{"compound": "WMoO4", "space_group": "Cm, no. 8", "method": "r²SCAN", "hole mass (harmonic mean over directions) [m_e]": 0.488}
{"compound": "Zn5Se4Te", "space_group": "I-4m2, no. 119", "system": "(100) in-plane biaxial strain of +2%", "method": "PBE", "energy relative to the unstrained cell [meV/atom]": 6.023, "mean in-plane stress, positive in tension [GPa]": 2.008}
{"compound": "titanium(IV) oxide", "space_group": "Pnma, no. 62", "experiment": "TiO2 (P42/mnm): volume 10.39 Å³/atom (300 K, diffraction)", "method": "r²SCAN", "volume [Å³/atom]": 16.5}
{"compound": "NbSiC2", "space_group": "R3m, no. 160", "method": "PW91", "remark": "doubtful: it includes the strain energy of another functional's geometry", "formation energy [eV/atom]": 0.08}
{"compound": "Ga2NP", "space_group": "P3m1", "system": "-0.75% uniaxial strain along [11-20]", "method": "PET-OMat-S (machine-learned potential)", "volume [Å³/atom]": 16.0}
{"compound": "Cr3SnAs7", "space_group": "P-1", "method": "PBE", "formation energy [eV/atom]": 0.18}
{"compound": "rock-salt lead monotelluride", "space_group": "Fm-3m, no. 225", "experiment": "band gap 0.3 eV (rock-salt)", "method": "PBE0", "computed band gap [eV]": 1.60}
{"compound": "NaLaPb2O6", "space_group": "I-42m, no. 121", "method": "r²SCAN", "volume [Å³/atom]": 14.5}